Simulation summary

Task: estimate the PET-OMat-S (machine-learned potential) result for AgNi<sub>3</sub>Li<sub>3</sub>O<sub>8</sub> in R-3m (under 10 GPa pressure).
Answer: average volume per atom 9.0 Å^3/atom

Q: What does GGA-PBEsol give for VNbN<sub>2</sub> in P4/mmm?
A: The average volume per atom is 9.6 Å^3/atom.

Q: What does GGA-PBE give for AlGa<sub>2</sub>NAs<sub>2</sub> in I-4m2?
A: The average volume per atom is 19.1 Å^3/atom.

Q: What does MACE-MPA-0 (machine-learned potential) give for β-Fe<sub>2</sub>PO<sub>5</sub>?
A: The average volume per atom is 11.7 Å^3/atom.
Experimentally, it has a volume of 11.08 Å³/atom (293 K, diffraction).

Task: estimate the r²SCAN result for AlIn<sub>2</sub>Sb<sub>3</sub> in P3m1.
Answer: average volume per atom 33.2 Å^3/atom

Q: What does GGA-PBEsol give for In<sub>3</sub>P<sub>2</sub>As in Cc?
A: The average volume per atom is 26.2 Å^3/atom.

Task: estimate the PBE+D3(BJ) result for ZnCdCl<sub>2</sub>Br<sub>2</sub> in Cm (biaxially strained by +3% in the (100) plane).
Answer: average volume per atom 26.1 Å^3/atom

Task: estimate the MACE-MPA-0+D3(BJ) (machine-learned potential) result for SnSSe in P6<sub>3</sub>mc.
Answer: average volume per atom 24.0 Å^3/atom